We ran HISS on the (010) surface of CdSiN2 [Pna21] (13.3 Å film) and found that its calculated electronic band gap is 3.32 eV. When the (10-10) surface of Y3ZnGa3Ge2 [P-62m] (6.1 Å film) is calculated with HISS, the calculated electronic band gap is 0.00 eV. When a rhombohedral InGeBr3(10-11) slab [R-3] (12.2 Å film) is calculated with DFT-HSE06, the calculated electronic band gap is 2.39 eV. When the (010) facet of orthorhombic CaMg5Ga2 intermetallic [Immm] (12.6 Å film) is calculated with DFT-PBEsol, the calculated electronic band gap is 0.00 eV. When the (10-10) facet of rhombohedral Mg5Zn intermetallic [R32] (6.2 Å film) is calculated with DFT-HSE06, the calculated electronic band gap is 0.00 eV. When tetragonal SrAu3Ga intermetallic [P4/nmm] is calculated with DFT (LDA), the calculated electronic band gap is 0.00 eV. When ZrTi5O8 [Cmmm] is calculated with DFT-PBEsol, the calculated electronic band gap is 0.00 eV. When a trigonal cesium potassium sodium telluride CsKNa2Te2(10-10) slab [P-3m1] (13.9 Å film) is calculated with DFT-HSE06, the calculated electronic band gap is 1.98 eV. When the (110) facet of tetragonal MnCo4Ga5 intermetallic [P4/mmm] (5.9 Å film) is calculated with DFT-HSE06, the calculated electronic band gap is 0.00 eV. We ran GW (G0W0 from PBEsol) on trigonal Cs2CoSe2F [P-3m1] and found that its calculated electronic band gap is 1.16 eV. We ran HISS on the (110) facet of tetragonal Sc3Ni2Ga intermetallic [P4/mmm] (11.2 Å film) and found that its calculated electronic band gap is 0.00 eV. When triclinic hafnium tritelluride [P-1] is calculated with HSE12s, the calculated electronic band gap is 0.00 eV. We ran DFT-HSE06 on a tetragonal strontium lead telluride Sr3PbTe4(110) slab [P4/mmm] (16.4 Å film) and found that its calculated electronic band gap is 1.96 eV. When tetragonal rubidium strontium tin telluride Rb2SrSnTe4 [I-42m] is calculated with BLYP, the calculated electronic band gap is 1.25 eV. We ran DFT-PBEsol on the (10-10) surface of Ni3Au2CuSn6 [P-31m] (6.1 Å film) and found that its calculated electronic band gap is 0.00 eV. When the (11-20) surface of Al2PSb [R3m] (8.2 Å film) is calculated with DFT-HSE06, the calculated electronic band gap is 1.45 eV. When a trigonal Li2Nb2Se3S(11-20) slab [P3m1] (6.9 Å film) is calculated with DFT-PBEsol (remark: doubtful: the gap is so narrow that the bands may be crossed or inverted), the calculated electronic band gap is 0.06 eV. We ran DFT-HSE06 on a rhombohedral Mg2Cd3S4Te(11-20) slab [R3m] (4.2 Å film) and found that its calculated electronic band gap is 3.28 eV. When a tetragonal calcium aluminum silicide CaAlSi(100) slab [I4_1md] (6.3 Å film) is calculated with DFT-PBEsol, the calculated electronic band gap is 0.00 eV. In experiments on bulk CaAlSi (P-6m2), the band gap is 0 eV (a metal, no gap). We ran DFT-HSE06 on orthorhombic CdMg3S3Se [Amm2] and found that its calculated electronic band gap is 2.98 eV. We ran DFT-HSE06 on a monoclinic yttrium tin telluride Y4SnTe4(010) slab [C2/m] (8.6 Å film) and found that its calculated electronic band gap is 0.69 eV. We ran DFT-r2SCAN on the (100) surface of Ru3RhAl4 [I4/mmm] (4.2 Å film) and found that its calculated electronic band gap is 0.00 eV. We ran sX-LDA on a hexagonal Ca3STe2(10-10) slab [P6_3/mmc] (3.7 Å film) and found that its calculated electronic band gap is 0.96 eV. When monoclinic monocalcium aluminate [P2_1/m] is calculated with DFT-PBEsol, the calculated electronic band gap is 5.11 eV.